DFT results

Measurements on PbSe0.5Te0.5 (alloy, Fm-3m) find a band gap of 0.3 eV (300 K, optical gap). When ordered PbSe0.5Te0.5 (space group P3m1, No. 156) is calculated with PBE, the computed smallest direct gap is 1.113 eV.
When SnZr3Ba4O12 (space group Im-3m, No. 229) is calculated with LDA, the volume is 14.2 Å³/atom.
We ran PET-OMat-S (machine-learned potential) on ordered Cd0.5Zn0.5P2 (space group F222, No. 22) and found that its bulk modulus is 47 GPa.
When MoZrC2 (space group R-3m, No. 166) is calculated with PBEsol, the density of states within about 0.2 eV of the Fermi level is 0.329 states/eV per atom and the mean Fermi velocity is 4.896 10⁵ m/s.
We ran PBE on V4P (space group Pm-3m, No. 221) (remark: doubtful) and found that its density of states within about 0.2 eV of the Fermi level is 1.608 states/eV per atom.
As measured, unstrained BiSCl (Pnma) has a band gap of 1.89 eV (experimental value quoted from Springer Materials). We ran HSE06@PBE on demicheleite-(Cl) (BiSCl) (space group Pnma, No. 62) (uniaxial [010] strain of -3%) and found that its computed smallest direct gap is 2.648 eV.
We ran PBE on elpasolite YNaK2F6 and found that its bulk modulus is 35 GPa.
When ScYN2 (space group P4/mmm) is calculated with MACE-MPA-0 (machine-learned potential), the lowest optical phonon at the zone centre (negative if imaginary) is -81.60 cm⁻¹.
We ran PBEsol on GaIn3Y2N6 (space group Cm, No. 8) and found that its computed band gap is 0.82 eV.
When HfSi5C4Ge2 (space group Pmm2, No. 25) (+1.6% biaxial strain parallel to (100)) is calculated with PET-MAD-S 1.6 (machine-learned potential), the volume is 14.5 Å³/atom.
We ran EAM (force field) on Al6WTa (space group P4/mmm, No. 123) and found that its volume is 16.8 Å³/atom.
When Fe3Mn (space group Pmm2, No. 25) (+1.6% biaxial strain parallel to (010)) is calculated with MEAM (force field), the energy relative to the unstrained cell is 4.545 meV/atom and the mean in-plane stress, positive in tension is 3.695 GPa.